DFT results

Yb2O2Se (P-3m1) by GAM => volume 17 Å³/atom [measured: volume = 16.41 Å³/atom (diffraction)]